Computed values

a Pourbaix diagram (r2SCAN, with tabulated energies of ions and oxides) gives InCa2N (Cmcm) (pH: 0) a Gibbs free energy relative to the stable Pourbaix phases at 0 V and pH 0 of 2.96 eV atom⁻¹, an atomic fraction lost to dissolution or gas evolution at pH 0 and 0 V (excluding O and H) of 100 % and a volume ratio of oxygen-containing solid products to the parent phase at pH 0 and 0 V of 0.0.
a Pourbaix diagram (r2SCAN, with tabulated energies of ions and oxides) gives Pd5S2 (C2/c) (pH: 0) a Gibbs free energy relative to the stable Pourbaix phases at 0 V and pH 0 of 0.06 eV atom⁻¹, an atomic fraction lost to dissolution or gas evolution at pH 0 and 0 V (excluding O and H) of 0.00 % and a volume ratio of oxygen-containing solid products to the parent phase at pH 0 and 0 V of 0.0.